Computed values

Within r2SCAN, CaRuN (space group P42/mmc) (remark: the magnetic order is undecided) is found to have a highest magnetic moment on any atom of 0.09 μB, a μ0M of 0.03 T, a spin polarization ratio at the Fermi energy (absolute value) of 0.0 % and an energy by which FM order is favored over the best competing order of 0.0 meV per magnetic atom. KMnSb (space group Cmcm) was studied in r2SCAN+rVV10, where its highest magnetic moment on any atom equals 4.23 μB, its μ0M equals 0.00 T and its energy by which FM order is favored over the best competing order equals -293 meV per magnetic atom. Experiment gives KMnSb (P4/nmm) an ordered moment of 4.1 μB (powder, for Mn, 11 K, neutron diffraction). Within r2SCAN, KMo6S8 (space group R-3) is found to have a highest magnetic moment on any atom of 0.12 μB and a spin polarization ratio at the Fermi energy (absolute value) of 40 %. Within r2SCAN, HfNbCo3Ga (space group R3m) is found to have a highest magnetic moment on any atom of 1.78 μB, a μ0M of 0.77 T, a spin polarization ratio at the Fermi energy (absolute value) of 7 % and an energy by which FM order is favored over the best competing order of 7.6 meV per magnetic atom. Within r2SCAN+rVV10, BiCrS3 (space group R3c) is found to have a highest magnetic moment on any atom of 2.76 μB, a μ0M of 0.34 T and an energy by which FM order is favored over the best competing order of 11 meV per magnetic atom. Within r2SCAN+rVV10, La2Os2I (space group P63/mmc) is found to have a highest magnetic moment on any atom of 0.02 μB, a μ0M of 0.01 T and a spin polarization ratio at the Fermi energy (absolute value) of 2 %. Y2Rh4PbBi (space group R-3m) was studied in r2SCAN (remark: the magnetic order is undecided), where its highest magnetic moment on any atom equals 0.45 μB, its μ0M equals 0.00 T, its spin polarization ratio at the Fermi energy (absolute value) equals 0.0 % and its energy by which FM order is favored over the best competing order equals -2 meV per magnetic atom. AuCrSeS (space group R3m) was studied in r2SCAN, where its highest magnetic moment on any atom equals 2.79 μB, its μ0M equals 0.00 T and its energy by which FM order is favored over the best competing order equals -3.5 meV per magnetic atom. Li3CoNi3Al7 (space group R-3) was studied in r2SCAN, where its highest magnetic moment on any atom equals 1.05 μB, its μ0M equals 0.00 T, its spin polarization ratio at the Fermi energy (absolute value) equals 0.0 % and its energy by which FM order is favored over the best competing order equals -10 meV per magnetic atom. Within r2SCAN, MnBe2 (space group P63/mmc) is found to have a highest magnetic moment on any atom of 3.06 μB, a μ0M of 0.00 T, a spin polarization ratio at the Fermi energy (absolute value) of 0.0 % and an energy by which FM order is favored over the best competing order of -226 meV per magnetic atom. ScZrP (space group Pnma) was studied in r2SCAN (remark: the magnetic order is undecided), where its highest magnetic moment on any atom equals 0.07 μB, its μ0M equals 0.03 T, its spin polarization ratio at the Fermi energy (absolute value) equals 30 % and its energy by which FM order is favored over the best competing order equals 1 meV per magnetic atom. Within r2SCAN, Sc2CN (space group R-3m) (remark: the magnetic order is undecided) is found to have a highest magnetic moment on any atom of 0.29 μB, a μ0M of 0.10 T, a spin polarization ratio at the Fermi energy (absolute value) of 1 % and an energy by which FM order is favored over the best competing order of 4 meV per magnetic atom. V5CN4 (space group P-6m2) was studied in r2SCAN (remark: the magnetic order is undecided), where its highest magnetic moment on any atom equals 0.19 μB, its μ0M equals 0.08 T, its spin polarization ratio at the Fermi energy (absolute value) equals 29 % and its energy by which FM order is favored over the best competing order equals 2.5 meV per magnetic atom. Within r2SCAN, Ac3I (space group P-6m2) is found to have a highest magnetic moment on any atom of 0.13 μB, a μ0M of 0.00 T, a spin polarization ratio at the Fermi energy (absolute value) of 0.0 % and an energy by which FM order is favored over the best competing order of -8 meV per magnetic atom. KTcO3 (space group Pm-3m) was studied in r2SCAN, where its highest magnetic moment on any atom equals 0.57 μB, its μ0M equals 0.00 T, its spin polarization ratio at the Fermi energy (absolute value) equals 0.0 % and its energy by which FM order is favored over the best competing order equals -27 meV per magnetic atom. Fe2VGa (space group Fm-3m) was studied in r2SCAN, where its highest magnetic moment on any atom equals 2.19 μB, its μ0M equals 0.00 T, its spin polarization ratio at the Fermi energy (absolute value) equals 0.0 % and its energy by which FM order is favored over the best competing order equals -70 meV per magnetic atom. Within r2SCAN+U+rVV10, CrOCl (space group Pmmn) (remark: the magnetic order is undecided) is found to have a highest magnetic moment on any atom of 2.46 μB, a μ0M of 0.74 T and an energy by which FM order is favored over the best competing order of 0.0 meV per magnetic atom. Fe3NiN (space group Pm-3m) was studied in r2SCAN, where its highest magnetic moment on any atom equals 2.57 μB, its μ0M equals 1.94 T and its energy by which FM order is favored over the best competing order equals 102 meV per magnetic atom. As measured, it has a saturation moment per atom of 1.44 μB. LiCo2O4 (space group P2/m) was studied in r2SCAN+U, where its highest magnetic moment on any atom equals 1.02 μB, its μ0M equals 0.00 T and its energy by which FM order is favored over the best competing order equals -19 meV per magnetic atom. Within r2SCAN+rVV10, Ca2TaO4 (space group Pbca) (remark: the magnetic order is undecided) is found to have a highest magnetic moment on any atom of 0.29 μB, a μ0M of 0.10 T, a spin polarization ratio at the Fermi energy (absolute value) of 74 % and an energy by which FM order is favored over the best competing order of 0.0 meV per magnetic atom. CaPrNi2O6 (space group R32) was studied in r2SCAN (remark: 4f moments left out), where its highest magnetic moment on any atom equals 0.61 μB, its μ0M equals 0.11 T, its spin polarization ratio at the Fermi energy (absolute value) equals 100 % and its energy by which FM order is favored over the best competing order equals 27 meV per magnetic atom. Within r2SCAN, PaBi (space group R-3m) is found to have a highest magnetic moment on any atom of 1.33 μB, a μ0M of 0.00 T, a spin polarization ratio at the Fermi energy (absolute value) of 0.0 % and an energy by which FM order is favored over the best competing order of -66 meV per magnetic atom. PaGeS (space group P4/nmm) was studied in r2SCAN (remark: the magnetic order is undecided), where its highest magnetic moment on any atom equals 0.47 μB, its μ0M equals 0.00 T, its spin polarization ratio at the Fermi energy (absolute value) equals 0.0 % and its energy by which FM order is favored over the best competing order equals -3 meV per magnetic atom. Within r2SCAN, TiCuAl (space group Imma) is found to have a highest magnetic moment on any atom of 0.97 μB, a μ0M of 0.35 T, a spin polarization ratio at the Fermi energy (absolute value) of 15 % and an energy by which FM order is favored over the best competing order of 31 meV per magnetic atom.